At the DFT-LDA level, Cd2HgTe3 (#139) shows a density of states N(E) averaged over approximately EF ± 0.2 eV of 0.515 states/eV per atom.

At the DFT-LDA level, VNbO5 (#129) (remark: doubtful: it relaxed to a cell whose proportions differ from the given one's by over 8%) shows a heat of formation of -2.7 eV/atom.

At the MS-B86bl level, ScAgSe2 (#113) shows a directionally averaged hole effective mass (harmonic mean) of 0.409 m_0.

According to SCAN, Ge2C3 (R3m) (at 2 GPa) has a density of states N(E) averaged over approximately EF ± 0.2 eV of 0.136 states/eV per atom.

According to HSE06 hybrid DFT, Zn2CdSnO4 (Imm2) has a calculated VBM–CBM gap of 1.5 eV.

At the r2SCAN meta-GGA level, beta-Zn2P2O7 (C2/m) shows a density of 4.286 g/cm^3, an avg. NN distance rNN of 1.615 angstrom, an a-axis length of 6.547 angstrom, a lattice constant b of 8.267 angstrom, a length of lattice vector c of 4.508 angstrom and a β (conventional cell) of 104.6 °. Measurements on Zn2P2O7 (α, C2/c) find a density of 4.13 g/cm³ (single crystal, X-ray density, X-ray diffraction).

At the MACE-MPA-0 (machine-learned potential) level, rock salt cerium(III) nitride (-1% isotropic strain within the (111) plane) shows a cell volume per atom of 16 Å^3/atom. Measurements on unstrained CeN (Fm-3m) find a volume of 15.73 Å³/atom (diffraction).

At the HISS level, copper indium ditelluride (#31) (-3% isotropic strain within the (001) plane) shows a cell volume per atom of 29 Å^3/atom. Measurements on unstrained CuInTe2 (I-42d) find a volume of 29.33 Å³/atom (diffraction).

At the PET-MAD-S 1.6 (machine-learned potential) level, HfZrAg (I4mm) shows a softest optical mode frequency at q = 0 (negative if unstable) of 121.7 cm^-1.

At the CHGNet 0.3.0+D3(BJ) (machine-learned potential) level, Zn4AlGaO7 (#194) (-3% isotropic strain within the (0001) plane) shows a cell volume per atom of 11 Å^3/atom.

According to GGA-PBEsol, CoAu2Ga2 (#156) has a cell volume per atom of 16 Å^3/atom.

According to r2SCAN meta-GGA, In8NAs4Sb3 (R3m) has a cell volume per atom of 29 Å^3/atom.